Ti$_{5}$Nb [Amm2], (010) slab, thickness t = 8.2 Å by HSE06 => workfunction 3.35 eV
full-Heusler MnPd$_{2}$Sn, (110) slab, thickness t = 8.9 Å by r²SCAN => average distance from each atom to its closest neighbor 2.701 Å, slab thickness between the outermost nuclei 7.094 Å, minimum nearest-neighbour distance 2.653 Å
RhBiS2 [R-3m], Mn substituting for Rh, 25% Mn by HSE06 (remark: doubtful) => total spin magnetic moment of the cell 3.797 μB
HfSe$_{2}$ [R$\bar{3}$m], sheet, 1 ML by SCAN => CBM depth below vacuum 4.95 eV
Zr2AuAg [P4mm], (110) surface, 9.8 Å film by optB88-vdW => N(E) within ~0.2 eV of E$_{F}$ 0.786 states/eV per atom
NaSr$_{2}$RuO$_{6}$ [P2$_{1}$/c], neutral antisite Na on the Ru sublattice, supercell size: 40 atoms by r²SCAN => mean outward relaxation of the nearest neighbours around the defect 0.220 Å, maximum change in position of a host atom 0.592 Å
Nb2Co2Cu [P4/mbm] by r²SCAN => elastic constant C$_{33}$ 278.6 GPa, elastic constant C$_{44}$ 84.25 GPa, Poisson's ratio ν$_{H}$ in the Hill approximation 0.349, polycrystalline longitudinal sound velocity 5.782 km/s, polycrystalline transverse sound velocity 2.783 km/s, Debye characteristic temperature from elastic data 387.9 K
Hf$_{4}$CuGa [P4/mcc] by GGA-PBEsol => N(E) within ~0.4 eV of E$_{F}$ 1.123 states/eV per atom
ZrRhAs [Pnma] by HSE06 => shear modulus (VRH average) 98.00 GPa, polycrystalline Young's modulus (Hill) 252.2 GPa, Poisson's ratio ν$_{H}$ in the Hill approximation 0.287
D022 VPt$_{3}$ [I4/mmm] by LDA (VWN) => N(E) within ~0.2 eV of E$_{F}$ 1.004 states/eV per atom, mean carrier speed at the Fermi energy 2.921 10⁵ m/s, max. atomic spin moment m$_{s}$ 0.000 μB; vs lab value: VPt3 (phase not stated): ordered moment = 1 μB (for V, 1.7 K, atomically ordered)
RhPdAs [P-62m], (10-10) surface, 16.7 Å film by HSE06 (remark: doubtful: it includes the strain energy of another functional's geometry) => surface energy σ 1.50 J/m²
Ag3Al [C2/m] by HSEsol => N(E) within ~0.4 eV of E$_{F}$ 0.242 states/eV per atom
Zr$_{3}$Al$_{2}$O [P4$_{1}$32], (001) slab, thickness t = 7.3 Å by LDA => workfunction 3.77 eV
NaCeSe2 [R-3m], neutral Ce vacancy, 28-atom cell by r²SCAN => calculated largest energy gap near the Fermi level 0.743 eV, calculated HOMO-LUMO energy gap ΔE$_{HL}$ 0.000 eV
NbSe2 [P-6m2], La substituting for Nb (site 1 of 3), 1 in 12 by r²SCAN+D3(BJ) => substitution energy 0.16 eV
Sc$_{2}$InN$_{3}$ [P4/nmm], (100) slab, thickness t = 4.8 Å by r²SCAN => average distance from each atom to its closest neighbor 2.156 Å, slab thickness between the outermost nuclei 3.254 Å, minimum nearest-neighbour distance 2.026 Å
Ag$_{2}$GeS$_{3}$ [Cm] by HSE06 => calculated largest energy gap near the Fermi level 1.706 eV, calculated HOMO-LUMO energy gap ΔE$_{HL}$ 1.706 eV; vs lab value: Ag2GeS3 (Cmc21): band gap = 1.98 eV (optical absorption edge)
Sn3SiO8 [P-4m2] by HSE06 => electron effective mass 0.40 mₑ
scheelite-type BaWO$_{4}$, (001) slab, thickness t = 6.3 Å by LDA => valence band maximum below the vacuum level 7.06 eV
Hf$_{4}$ZrS$_{8}$Te$_{2}$, neutral S vacancy defect (site 2 of 4) in a sheet, supercell size: 30 atoms by GGA-PBEsol => workfunction 4.85 eV
PtNiZn$_{3}$ [C2/c], (001) slab, thickness t = 4.3 Å by MACE-MPA-0 (machine-learned potential) => surface energy σ 1.01 J/m²
Zn5SSe4 [I-4] by GGA-PBEsol => cell length a 8.823 Å, lattice parameter c 5.583 Å, density ρ 5.157 g cm⁻³, average distance from each atom to its closest neighbor 2.383 Å, average nearest-neighbor distance around Zn (CN = 4) 2.417 Å
LaScB$_{2}$O$_{6}$ [R$\bar{3}$], Sc-site Y, 1 out of 4 by GGA-PBEsol => calculated largest energy gap near the Fermi level 4.624 eV, calculated HOMO-LUMO energy gap ΔE$_{HL}$ 4.624 eV
InAl2As3 [Cmc21], (100) surface, 12.3 Å film by GGA-PBEsol => CBM depth below vacuum 4.01 eV